Computed values

At the PBEsol level, Al2B2P3As in #156 shows a DOS within ~0.2 eV of EF of 0.086 states/eV per atom.
According to WC, Al2Se2Te in #71 (remark: doubtful) has a DOS within ~0.2 eV of EF of 0.196 states/eV per atom.
According to v2-sregTM, Pd2ZrSr in #123 has a DOS within ~0.2 eV of EF of 0.632 states/eV per atom and an average Fermi velocity of 4.127 10⁵ m/s.
At the TPSS level, Fe2CaSi2 in #139 (+2% uniaxial strain along [100], other dimensions held) shows a DOS within ~0.2 eV of EF of 0.722 states/eV per atom, a spin polarization P close to the Fermi level of -33.35 % and a maximum local spin moment of 1.677 μB.
According to r2SCAN, Ga2In2NSb3 in #156 (+2.4% shear strain between [11-20] and [0001]) has a DOS within ~0.2 eV of EF of 0.143 states/eV per atom, a strain energy per atom of 1.118 meV per atom and a shearing stress of 0.561 GPa.
At the PBEsol level, SnLu4C2Sb in #187 shows a DOS within ~0.2 eV of EF of 0.326 states/eV per atom, an arithmetic mean of the Voigt and Reuss shear moduli of 63.26 GPa, a VRH-averaged elastic modulus E of 155.3 GPa, an elastic stiffness c11 of 181.1 GPa, an elastic stiffness c12 of 49.04 GPa and an elastic stiffness c13 of 52.41 GPa.
At the PBEsol level, HgAg2LaSi in #107 shows a DOS within ~0.2 eV of EF of 0.455 states/eV per atom.
At the rVV10 level, ZrWS3Se in P3m1 shows a DOS within ~0.2 eV of EF of 0.305 states/eV per atom, an arithmetic mean of the Voigt and Reuss shear moduli of 29.88 GPa, a VRH-averaged elastic modulus E of 72.77 GPa, an elastic stiffness c11 of 134.7 GPa, an elastic stiffness c12 of 23.71 GPa and an elastic stiffness c13 of 14.25 GPa.
At the r2SCAN+SOC level, W4Ta in #87 shows a DOS within ~0.2 eV of EF of 0.341 states/eV per atom.
According to PBEsol, Lu6AlGaN2 in Fm-3m has a DOS within ~0.2 eV of EF of 0.358 states/eV per atom, an arithmetic mean of the Voigt and Reuss shear moduli of 80.65 GPa, a VRH-averaged elastic modulus E of 193.3 GPa, an elastic stiffness c11 of 233.1 GPa, an elastic stiffness c12 of 43.61 GPa and an elastic stiffness c44 of 72.41 GPa.
According to HSE06, AlTi3B4 in #47 has a DOS within ~0.2 eV of EF of 0.292 states/eV per atom.
At the HSE03 level, RhTiSc in #189 shows a DOS within ~0.2 eV of EF of 0.964 states/eV per atom.
According to PBEsol, ScIn2Al in P4/mmm (on the lattice of YIn2Al) has a DOS within ~0.2 eV of EF of 0.506 states/eV per atom, an intraband plasma frequency ωp (isotropic average) of 5.925 eV, a Drude ħω_p (ab-plane component) of 6.083 eV, an intraband plasma frequency ωp (E ∥ c) of 5.594 eV, a mean ρ0 × λ over crystal directions of 11.04 10⁻¹⁶ Ω m² and a product of resistivity and electron mean free path in the ab plane of 10.37 10⁻¹⁶ Ω m².
At the PBEsol level, CuAgIn4 in P4/mmm (on the lattice of AuAgIn4) shows a DOS within ~0.2 eV of EF of 0.382 states/eV per atom.
At the r2SCAN level, tungsten hemiboride in #140 (+0.75% biaxial strain in the (110) plane) shows a DOS within ~0.2 eV of EF of 0.528 states/eV per atom, a strain energy per atom of 2.589 meV per atom and a mean biaxial stress (tension positive) of 4.604 GPa.
According to optPBE-vdW, TiVW2N4 in Pmm2 has a DOS within ~0.2 eV of EF of 0.333 states/eV per atom.
According to LDA, PbHf4Ge in #97 has a DOS within ~0.2 eV of EF of 0.404 states/eV per atom.
According to LAK, In2Ag2Se3S in #6 (+2% uniaxial strain along [010], other dimensions held) has a DOS within ~0.2 eV of EF of 0.034 states/eV per atom.
At the rSCAN level, GaTa2 in #139 shows a DOS within ~0.2 eV of EF of 0.767 states/eV per atom and an average Fermi velocity of 3.243 10⁵ m/s.
At the HSE06 level, AlMo2Ru in #40 shows a DOS within ~0.2 eV of EF of 0.542 states/eV per atom.
According to PBEsol, Ge2N2S in I4/mmm has a DOS within ~0.2 eV of EF of 0.391 states/eV per atom.
At the PBEsol+SOC level, Au7Zn in Fm-3m shows a DOS within ~0.2 eV of EF of 0.334 states/eV per atom.
According to r2SCAN, hexagonal SnFe3 (-0.5% uniaxial strain along [1-100]) has a DOS within ~0.2 eV of EF of 0.531 states/eV per atom, a spin polarization P close to the Fermi level of -31.37 % and a maximum local spin moment of 2.793 μB. As measured, unstrained SnFe3 (P63/mmc) has an ordered moment of 2.27 μB (single crystal, for Fe, 2 K, SQUID saturation magnetisation per Fe).
According to MS2, RhPdZnAl in P4mm (+3% uniaxial strain along [110]) has a DOS within ~0.2 eV of EF of 0.276 states/eV per atom and an average Fermi velocity of 6.309 10⁵ m/s.